Calculated properties

Cd4SiS6 (Cc)
functional: r2SCAN
volume per atom: 23.4 Å³/atom
measured: volume = 22.78 Å³/atom (diffraction)